DFT results

Ag2CuTaTe4 in P-42m
functional: r2SCAN
remark: without LO-TO splitting
highest phonon wavenumber at q = 0 (without LO–TO splitting): 209 cm⁻¹

GaAlZn2Ag2Te6 in P1, P = 1.5 GPa
functional: HSE06
remark: without LO-TO splitting
highest phonon wavenumber at q = 0 (without LO–TO splitting): 340 cm⁻¹

Rh2RuHfB in P4/mmm
functional: MACE-MPA-0 (machine-learned potential)
remark: without LO-TO splitting
highest phonon wavenumber at q = 0 (without LO–TO splitting): 586 cm⁻¹

In2La3Si in P-3m1
functional: MACE-MPA-0 (machine-learned potential)
remark: without LO-TO splitting
highest phonon wavenumber at q = 0 (without LO–TO splitting): 203 cm⁻¹

Al6Cu2RhPt3 in I4mm, biaxially strained by +2% in the (001) plane, cell otherwise fixed
functional: r2SCAN
remark: without LO-TO splitting
highest phonon wavenumber at q = 0 (without LO–TO splitting): 329 cm⁻¹

Ni2TaSi2 in I4/mmm
functional: MACE-MPA-0 (machine-learned potential)
remark: without LO-TO splitting
highest phonon wavenumber at q = 0 (without LO–TO splitting): 532 cm⁻¹

rock salt InAs in Fm-3m, [110] axis strained by -4.5%, remaining dimensions unchanged
functional: PBEsol
remark: without LO-TO splitting
highest phonon wavenumber at q = 0 (without LO–TO splitting): 157 cm⁻¹
observed: unstrained InAs (F-43m): highest zone-centre phonon = 215 cm⁻¹ (polycrystal, far-infrared reflectivity)

Sn5Ge4C3 in Cm
functional: PBEsol
remark: without LO-TO splitting
highest phonon wavenumber at q = 0 (without LO–TO splitting): 951 cm⁻¹

AlPS3Se in P1, ε_biax = -0.8% in the (001) plane
functional: PBEsol
remark: without LO-TO splitting
highest phonon wavenumber at q = 0 (without LO–TO splitting): 533 cm⁻¹

iridarsenite (IrAs2) in P21/c
functional: PBEsol
remark: without LO-TO splitting
highest phonon wavenumber at q = 0 (without LO–TO splitting): 319 cm⁻¹

ordered ReS0.5Se1.5 in P-3m1
functional: rVV10
remark: without LO-TO splitting
highest phonon wavenumber at q = 0 (without LO–TO splitting): 320 cm⁻¹

Sn2Ge4SiC in Fmm2, +2.4% [001] uniaxial strain
functional: PBEsol
remark: without LO-TO splitting
highest phonon wavenumber at q = 0 (without LO–TO splitting): 542 cm⁻¹

D03 WTa3 in Fm-3m
functional: LDA
remark: without LO-TO splitting
highest phonon wavenumber at q = 0 (without LO–TO splitting): 187 cm⁻¹

BaSeI in Immm, in the unit cell of BaTeI
functional: PET-MAD-S 1.6 (machine-learned potential)
remark: without LO-TO splitting
highest phonon wavenumber at q = 0 (without LO–TO splitting): 280 cm⁻¹

CuSnBi in F-43m
functional: LDA
remark: without LO-TO splitting
highest phonon wavenumber at q = 0 (without LO–TO splitting): 112 cm⁻¹

Ag5Sc in F-43m
functional: PBEsol
remark: without LO-TO splitting
highest phonon wavenumber at q = 0 (without LO–TO splitting): 289 cm⁻¹

BaMgBiF in P4/nmm, -1% biaxial strain in the (001) plane
functional: PBEsol
remark: without LO-TO splitting
highest phonon wavenumber at q = 0 (without LO–TO splitting): 271 cm⁻¹

Hg2CdTe3 in Imm2
functional: PBEsol
remark: without LO-TO splitting
highest phonon wavenumber at q = 0 (without LO–TO splitting): 148 cm⁻¹

PtZrSe2Te2 in P3m1, +1.5% [11-20] uniaxial strain
functional: rVV10
remark: without LO-TO splitting
highest phonon wavenumber at q = 0 (without LO–TO splitting): 220 cm⁻¹

Cd2Pb2SeS3 in C2
functional: LDA
remark: without LO-TO splitting
highest phonon wavenumber at q = 0 (without LO–TO splitting): 244 cm⁻¹

W4SeTe7 in Cm, -0.8% uniaxial strain along [001]
functional: rVV10
remark: without LO-TO splitting
highest phonon wavenumber at q = 0 (without LO–TO splitting): 247 cm⁻¹

TiSi5C6 in R3
functional: GFN1-xTB (tight binding)
remark: without LO-TO splitting
highest phonon wavenumber at q = 0 (without LO–TO splitting): 724 cm⁻¹

SnCu2Ca in R-3m, in the unit cell of CaPd2Sn
functional: PET-MAD-S 1.6 (machine-learned potential)
remark: without LO-TO splitting
highest phonon wavenumber at q = 0 (without LO–TO splitting): 213 cm⁻¹

NaYRuH6 in F-43m
functional: PBEsol
remark: without LO-TO splitting
highest phonon wavenumber at q = 0 (without LO–TO splitting): 1850 cm⁻¹